DFT results

nickel(II) bromide (NiBr₂), ultrathin sheet, with the lattice vectors of NiCl₂
functional: PW91+U
remark: without LO-TO splitting
highest zone-center phonon: 252 cm-1

orthorhombic germanium monotelluride
functional: r2SCAN+rVV10
formation energy: -0.02 eV/atom
observed: GeTe (R3m): formation enthalpy -49.5 kJ/mol (powder, 298 K)

PdPtSn₂ (Pmn2₁), sheared by +3% between the [010] and [100] axes
functional: rSCAN
density of states within about 0.2 eV of the Fermi level: 0.233 states/eV per atom

PbCd2S3 (P1)
functional: MACE-MPA-0 (machine-learned potential)
remark: doubtful: the cells may differ in a second way, such as a distortion that only some of them made, so their differences needn't come from the stated change
volume: 26.1 Å³/atom

CuMn₂BiTe₄ (Cm)
functional: DFT-LDA
remark: doubtful: it includes the strain energy of another functional's geometry
formation energy: 0.31 eV/atom

Ruddlesden–Popper Ba₃Zr₂O₇, sheared by +3% between the [110] and [001] axes
functional: GGA-PBEsol
mean distance to the nearest neighbour: 2.255 Å
shortest distance from O to its first shell of neighbours: 2.086 Å
longest distance from O to its first shell of neighbours: 2.119 Å

Ti2IrCo5 (Amm2)
functional: DFT-LDA
formation energy: -0.39 eV/atom

Fe₃Co₃Pd₂Ni₄ (Cm)
functional: PW91
density of states within about 0.4 eV of the Fermi level: 1.034 states/eV per atom
spin polarisation near the Fermi level: -65.64 %
largest spin moment on one atom: 2.707 μB

CoC₂N₂S₂, ultrathin sheet
functional: GGA-PBE
work function: 4.72 eV

beta-divanadium nitride (P3̄1m), +1% strain applied along the [112̄0] axis
functional: GGA-PBEsol
calculated band gap: 0.00 eV

Cd₅HgS₆ (P3m1), with the lattice vectors of Cd₅HgSe₆
functional: PET-OMat-S (machine-learned potential)
remark: without LO-TO splitting
highest zone-center phonon: 232 cm-1

Ba₃ZrTi₂O₉ (Pmm2), +3.6% (001) biaxial strain, out-of-plane dimension fixed
functional: DFT-LDA
electron effective mass: 0.72 m_e